Task: estimate the spin-polarised G0W0 from HSE06 (with r2SCAN+U's spin-orbit coupling added) result for spinel iron orthogermanate (start: HSE06).
Answer: band gap by G0W0 from HSE06 with spin-orbit coupling 2.55 eV, splitting of the conduction edge between the spins by G0W0 from HSE06 with spin-orbit coupling 0.00 eV and margin from the conduction edge up to the lowest empty d level by G0W0 from HSE06 with spin-orbit coupling 1.33 eV

Q: What does DD-r2SCANH give for orthorhombic perovskite TbRhO3 (remark: 4f levels left out)?
A: The calculated band gap is 2.3 eV.

Q: What does r2SCAN+DMFT at 600 K with a fixed double counting, paramagnetic give for Mo3NiB3 (space group No. 63)?
A: The paramagnet's gap by DMFT is 0.0 eV, the mass enhancement by DMFT is 1.12, the electronic heat capacity coefficient γ by DMFT, per formula unit is 6.2 mJ/(mol K²), the instantaneous local moment by DMFT is 1.718 μB and the lasting local moment by DMFT is 0.05 μB.

Q: What does r²SCAN give for Sr2Mg(CO3)3 (space group No. 159)?
A: The net moment is 0.0 μB per atom.

Task: estimate the OFR2 result for Heusler Fe2TiGa.
Answer: net moment 0.2 μB per atom

Task: estimate the r²SCAN result for the (01-12) β-calcium nitride surface.
Answer: surface energy 0.9 J/m²

Q: What does r²SCAN give for FeNiPt6 (space group P4/mmm)?
A: The energy of formation is -0.2 eV per atom.

Q: What does r²SCAN give for Cu2CoO4 (space group C2/m)?
A: The largest atomic moment is 0.77 μB, the magnetisation is 0.52 T, the size of the spin polarisation at Fermi level is 100 % and the lead of parallel spins over the best other order is 14 meV per magnetic atom.

Task: estimate the r²SCAN result for Ti4CuBi2 (space group No. 140).
Answer: density 8.02 g/cm³, energy above competing phases -12 meV/atom, cohesive energy 4.12 eV/atom and states at Fermi level 0.45 per eV per atom

Task: estimate the r²SCAN result for ZrNiGa (space group No. 189).
Answer: volume 16 Å³ per atom

Q: What does r2SCAN+U give for Li5NiO4 (space group Aea2)?
A: The largest atomic moment is 1.90 μB, the magnetisation is 0.00 T and the lead of parallel spins over the best other order is -6 meV per magnetic atom.

Q: What does HSE give for LiYS2 (space group No. 166)?
A: The calculated band gap is 2.8 eV.

Task: estimate the r²SCAN result for Sc3OsO (space group No. 63).
Answer: bulk modulus 136 GPa

Q: What does r2SCAN+U give for spinel cobalt ferrite?
A: The density is 5.16 g/cm³ and the energy above competing phases is 11 meV/atom.
As measured, it has a density of 5.29 g/cm³ (spinel, X-ray density).

Q: What does r²SCAN give for Ba2Ca2As2O (space group I4/mmm)?
A: The volume is 27 Å³ per atom.

Task: estimate the r²SCAN result for Li2CaI4 (space group No. 12).
Answer: net moment 0.0 μB per atom

Q: What does r2SCAN+rVV10 give for hafnium(IV) nitride (space group No. 62)?
A: The volume is 11 Å³ per atom.
Measurements on Hf3N4 (I-43d) find a volume of 10.75 Å³/atom (diffraction).

Task: estimate the r²SCAN result for InSiS3 (space group P1).
Answer: mass that the first step gives off as S 26.8 %

Task: estimate the r2SCAN+U result for LuMoO4 (space group No. 15).
Answer: density 7.90 g/cm³ and energy above competing phases -13 meV/atom

Q: What does HSE give for SnSiO4 (space group I-4)?
A: The calculated least direct gap is 5.43 eV.

Q: What does r²SCAN give for B8O (space group No. 8)?
A: The net moment is 0.0 μB per atom.

Task: estimate the HSE result for 2H-CuAlO2 (space group P63/mmc).
Answer: calculated least direct gap 3.94 eV

Task: estimate the HSE result for Ca5Si3F (space group No. 140).
Answer: calculated band gap 0.0 eV

Task: estimate the r²SCAN result for NbMo2O6 (space group No. 136).
Answer: shear modulus 91 GPa and Young's modulus 240 GPa

Task: estimate the r2SCAN+U result for Cu2NiTeO6 (space group No. 24).
Answer: calculated band gap 1.7 eV

Task: estimate the r²SCAN result for Hf4IrAg (space group P4/mmm).
Answer: volume 20 Å³ per atom

Task: estimate the r2SCAN+rVV10, harmonic result for In8Bi7Sb (space group No. 216).
Answer: lowest optical phonon at Γ (negative if imaginary) by r2SCAN 20 cm⁻¹, highest phonon at Γ without the LO shift by r2SCAN 162 cm⁻¹, lowest phonon among the waves that double the cell (negative if imaginary) by r2SCAN 20 cm⁻¹, most imaginary phonon (negative, or 0 if there is none) by r2SCAN 0 cm⁻¹, top of the phonon spectrum by r2SCAN 166 cm⁻¹ and mean phonon frequency by r2SCAN 97 cm⁻¹

Q: What does r²SCAN give for Na4LiH5 (space group Immm)?
A: The calculated band gap is 4.4 eV.

Q: What does r²SCAN give for CrRh5 (space group Cmmm)?
A: The energy of formation is -0.1 eV per atom.

Q: What does PBEsol+DMFT at 600 K, paramagnetic give for bismuth nickel manganese oxide (space group No. 14)?
A: The instantaneous local moment by DMFT is 3.141 μB, the lasting local moment by DMFT is 2.96 μB and the paramagnet's gap by DMFT is 2.3 eV.

Q: What does diffusion Monte Carlo on cohesion (with LDA's fixed nodes) give for Sr5B4TeO14 (space group P4/mnc)?
A: The cohesive energy by diffusion Monte Carlo is 5.87 eV per atom.

Task: estimate the r2SCAN+rVV10 result for the (01-15) palmierite-type Ba3Nb2O8 surface.
Answer: surface energy 0.7 J/m²